compound & symmetry & system & functional & remark & result & experimental value \\
\hline
Mo$_4$RuRh$_7$Co$_4$ & Fmm2, orthorhombic & - & r2SCAN & doubtful: it includes the strain energy of another functional's geometry & enthalpy of mixing ΔH$_{mix}$ from the Pmm2 end members MoRu$_2$Co and MoRh$_2$Co 28.14 meV atom⁻¹ & - \\
CrPd$_8$(100) surface & I4/mmm, tetragonal & thickness t = 8.2 Å & HSE06 & not the ground state & magnetic moment per atom 0.17 μ_B/atom & - \\
TiV$_4$Pt$_5$(110) surface & P4/mmm, tetragonal & thickness t = 5.7 Å & r2SCAN+D3(BJ) & doubtful: it includes the strain energy of another functional's geometry & surface formation energy 3.08 J/m2 & - \\
Ti3C2As & P63/mmc & Si substituting for C, 1 in 16 & r2SCAN+D3(BJ) & - & DOS near E$_F$ (about ±0.4 eV) 0.412 states/eV per atom & - \\
barium ferroniobate (Ba$_2$FeNbO$_6$) & P4/mmm, tetragonal & neutral Fe monovacancy (V$_\text{Fe}$), simulation box of 40 atoms & r2SCAN & not the ground state & average displacement of first-nearest-neighbor atoms away from the defect site 0.236 Å; largest displacement of a host atom 0.263 Å & - \\
Hf$_2$Ru$_6$C(111) surface & Fm$\bar{3}$m, cubic & thickness t = 4.6 Å & PBEsol & - & workfunction 4.82 eV & - \\
InGa2Al3P6 & P3m1 & neutral Ga-on-P antisite (next to 4 Ga), 48-atom cell, from the pure elements & MACE-MPA-0 (machine-learned potential) & - & E$_f$ 1.51 eV & - \\
MnCo2 & Cmcm & (010) surface, 6.3 Å film & r2SCAN & - & DOS near E$_F$ (about ±0.2 eV) 1.188 states/eV per atom; spin polarization near the Fermi level -63.25 %; maximum spin magnetic moment on a single atom 3.267 μB & - \\
NaLiTe & P4/nmm, tetragonal & - & HSE06 & - & atomic volume 24.9 Å3/atom & NaLiTe (Pnma): volume 25.07 Å³/atom (diffraction) \\
MoIn$_2$SbO$_8$ & Cmmm, orthorhombic & neutral O monovacancy (V$_\text{O}$) (next to 1 In, 1 Mo and 1 Sb), simulation box of 24 atoms & r2SCAN+D3(BJ) & not the ground state & total magnetization of the cell 2 μB; maximum spin magnetic moment on a single atom 0.585 μB & - \\
Ga$_5$Al$_3$N$_4$P$_4$ & Pm, monoclinic & neutral P monovacancy (V$_\text{P}$) (site 3 of 4), simulation box of 32 atoms & r2SCAN+rVV10 & - & calculated electronic gap between occupied and empty levels 0.000 eV & - \\
Mg$_5$LaAg$_4$ & P4/mmm, tetragonal & - & PBEsol & - & E$_{form}$ -0.21 eV atom⁻¹ & - \\